| crystal | symmetry | case | theory | remark | result | experiment |
|---|---|---|---|---|---|---|
| wurtzite ZnO | P6$_{3}$mc, No. 186 | [11-20]–[1-100] shear strain: +0.75% | TPSSh | - | calculated band gap 1.71 eV | unstrained ZnO (wurtzite, P63mc): band gap 3.37 eV |
| AuAlSiSe$_{4}$ | I-4, No. 82 | - | TASK | - | hole effective mass (harmonic mean over directions) 1.044 m_0 | - |
| BaPt$_{3}$Cu$_{2}$ | P6/mmm, No. 191 | under uniaxial strain of +2.4% in the [0001] direction | r2SCAN | - | N(E) within ~0.2 eV of E$_{F}$ 0.368 states/eV per atom; energy relative to the unstrained structure 5.314 meV per atom; tension-positive uniaxial stress 4.296 GPa | - |
| C28H12F4N4O2S2 | P-1 | at 2 GPa | r²SCAN+D3(BJ)-ATM | - | average volume per atom 9.9 A^3/atom | C28H12F4N4O2S2 (P-1) at ambient pressure: volume 11.58 Å³/atom (298 K, diffraction) |
| quartz (SiO$_{2}$) | P3$_{2}$21, No. 154 | - | PBEsol | - | average volume per atom 12.9 A^3/atom | volume 12.57 Å³/atom (diffraction) |
| SrRuFeO6 | P312 | - | revTPSS | - | magnetic moment 0.50 Bohr magnetons per atom | - |
| HBr | Fm-3m, No. 225 | at p = 1.5 GPa | rev-vdW-DF2 | - | power reflection coefficient at 589 nm 48.49 %; index of refraction n for 589 nm light 4.277; imaginary part of the refractive index at 589 nm 2.316; index of refraction n for 193 nm light 1.034; imaginary part of the refractive index at 193 nm 0.072 | - |
| La$_{4}$SnAsTe$_{2}$ | P2/m, No. 10 | - | r2SCAN | - | D$_{calc}$ 6.177 g/cm^3; mean NN distance 3.177 Å; a 7.889 Å; unit-cell edge length b 4.555 Å; cell length c 7.963 Å; ∠(a, c) of the conventional cell 109.3 ° | - |
| Mn$_{7}$Pb | Fm-3m, No. 225 | - | LDA | - | N(E) within ~0.2 eV of E$_{F}$ 1.291 states/eV per atom; spin polarization ratio near the Fermi energy -53.72 %; highest spin moment of any atom 3.551 Bohr magnetons | - |
| ZrNiRh$_{2}$ | Pmmm, No. 47 | - | PET-OMat-S (machine-learned potential) | - | G$_{H}$ 91.08 GPa; Young's modulus (Voigt–Reuss–Hill average) 236.1 GPa; maximum phonon frequency at Γ (simulation cell) 222.0 cm⁻¹; VRH Poisson's ratio 0.296; polycrystalline longitudinal sound velocity 5.602 km/s; shear sound speed (polycrystalline) 3.015 km/s | - |
| BaFe$_{4}$O$_{7}$ | P6$_{3}$/m, No. 176 | under uniaxial strain of +2.25% in the [1-100] direction | HSE06 | not the ground state | magnetic moment 1.67 Bohr magnetons per atom | - |
| PSF$_{3}$ | Pmn2$_{1}$, No. 31 | at p = 2 GPa | HSE06+D3 | - | calculated lowest direct band-gap energy E$_{dir}$ 6.203 eV; hole effective mass (harmonic mean over directions) 1.697 m_0 | - |
| Nb$_{5}$MoSn$_{2}$ | P-4m2, No. 115 | - | HSE06 | - | calculated band gap 0.00 eV | - |
| Hg$_{3}$Ga$_{2}$O$_{6}$ | R-3c, No. 167 | at the lattice parameters of Sr$_{3}$Ga$_{2}$O$_{6}$ | PBEsol | - | hole effective mass (harmonic mean over directions) 2.240 m_0 | - |
| Sr$_{2}$IrCd$_{2}$ | C2/m, No. 12 | - | r2SCAN | - | D$_{calc}$ 6.909 g/cm^3; mean NN distance 2.902 Å; a 11.56 Å; unit-cell edge length b 4.401 Å; cell length c 12.06 Å; ∠(a, c) of the conventional cell 111.9 ° | - |
| InS | Pnnm, No. 58 | under uniaxial strain of +3% in the [100] direction | PBEsol+D3 | - | calculated lowest direct band-gap energy E$_{dir}$ 1.776 eV | unstrained InS (Pnnm): smallest direct gap 2.45 eV (single crystal, 290 K, electroreflectance) |
| CoNiCu3Al5 | P4mm | - | PBEsol | - | magnetic moment 0.06 Bohr magnetons per atom | - |
| Fe$_{2}$RhCo$_{2}$NiGa$_{2}$ | P-4m2, No. 115 | - | HSE06 | - | N(E) within ~0.2 eV of E$_{F}$ 0.127 states/eV per atom; spin polarization ratio near the Fermi energy 99.68 %; highest spin moment of any atom 3.462 Bohr magnetons | - |
| Hf$_{2}$TiVO$_{8}$ | Pmm2, No. 25 | at p = 1.5 GPa | SCAN | - | magnetic moment 0.08 Bohr magnetons per atom | - |
| Ni3PdPt4Ga4 | Cm | on the lattice of Ni3PdPt4Sn4 | r2SCAN | - | mean NN distance 2.496 Å; mean Ga-site bond distance (CN = 9) 2.722 Å | - |
| Bi2FeScO6 | P4/mmm | - | r2SCAN | doubtful | N(E) within ~0.2 eV of E$_{F}$ 0.387 states/eV per atom; spin polarization ratio near the Fermi energy -77.94 %; highest spin moment of any atom 1.848 Bohr magnetons | - |
| C$_{12}$H$_{10}$Cl$_{2}$CdN$_{2}$O$_{4}$ | P-1, No. 2 | - | LDA | - | average electron effective mass 6.15 m_0 | - |
| Ag$_{13}$In$_{3}$ | Amm2, No. 38 | - | MACE-MPA-0 (machine-learned potential) | - | average volume per atom 18.8 A^3/atom | - |
| Hf$_{5}$FeZn$_{4}$ | P4/mmm, No. 123 | - | PBEsol | - | magnetic moment 0.05 Bohr magnetons per atom | - |